Task: estimate the DFT (r2SCAN) result for CuAl₃P₂Se₂ (P4̄m2).
Answer: bulk modulus K 81 GPa

Q: What does DFT (PBEsol) give for MnHg₃Se₄ (P4̄3m) (-0.5% biaxial strain parallel to (111))?
A: The half-trace of the in-plane stress tensor (compression negative) is -0.399 GPa.

Q: What does PET-OMAD-S+D3(BJ) (machine-learned potential) give for SbSe₂ (C2/m) ((001) plane strained biaxially by +2%, remaining dimensions unchanged)?
A: The strain energy is 6.897 meV/atom and the half-trace of the in-plane stress tensor (compression negative) is 2.187 GPa.

Q: What does DFT (r2SCAN) give for CaCdSn (P63/mmc) (remark: without LO-TO splitting)?
A: The ω_max(Γ) is 196 cm⁻¹.

Q: What does DFT (PBEsol) give for RbNbP2O8 (C2/m) (remark: without LO-TO splitting)?
A: The ω_max(Γ) is 1239 cm⁻¹.

Q: What does rev-vdW-DF2 give for Mo₃VS₃Se₅ (P3m1)?
A: The magnetic moment is 0.1 μ_B/atom.

Q: What does DFT (r2SCAN) give for BaAl2ZrO6 (P4/mmm) (at 5 GPa)?
A: The a is 3.717 Å, the unit-cell parameter c is 7.401 Å, the density ρ is 6.147 g/cc, the mean nearest-neighbour distance is 1.985 Å, the shortest Zr–neighbor distance in the first coordination shell is 2.439 Å and the longest Zr bond length in the first coordination shell is 2.628 Å.

Task: estimate the rev-vdW-DF2 result for SrGe₂P₂ (R3̄m) (uniaxially strained by +1.5% along [0001]).
Answer: density of states N(E) averaged over approximately EF ± 0.2 eV 0.051 states/eV per atom, strain energy 0.861 meV/atom and axial stress under uniaxial loading (tensile positive) 0.898 GPa

Q: What does DFT-LDA give for TiV₂CrC₄ (R3m) (lattice parameters set to ZrV₂CrC₄ values)?
A: The calculated band-gap energy is 0.0 eV.

Q: What does DFT (r2SCAN) give for Fe2NiSn3 (Cmmm)?
A: The longitudinal wave velocity of the polycrystalline aggregate is 3.956 km s⁻¹, the aggregate shear-wave velocity VS is 1.993 km s⁻¹ and the θD from elastic constants is 253.5 K.

Task: estimate the DFT (PBEsol) result for Ca₂SF₂ (P3̄m1).
Answer: volume 17 Å³/atom

Task: estimate the rev-vdW-DF2 result for arsenic triselenide (C2/m) (at 3 gigapascals) (remark: doubtful: the gap is so narrow that the bands may be inverted).
Answer: harmonic mean of the directional hole effective masses 0.173 m_0

Task: estimate the PET-OMat-S (machine-learned potential) result for Ti3SnO8 (Immm).
Answer: volume 11 Å³/atom

Q: What does DFT-LDA give for CoNiAgAl₃ (P4mm) (remark: doubtful: it includes the strain energy of another functional's geometry)?
A: The relative energy vs. the I4/mmm ordering with 100% heteroatomic pairs is -9.265 meV/atom.

Task: estimate the PET-OMAD-S (machine-learned potential) result for Sr₄PBiS (I4mm) (at 1 gigapascals).
Answer: volume 33 Å³/atom

Task: estimate the HSE06+D3 result for hexagonal gallium(II) sulfide (at 4 gigapascals).
Answer: volume 20 Å³/atom
When GaS (P63/mmc) at ambient pressure is measured, the volume is 21.57 Å³/atom (diffraction).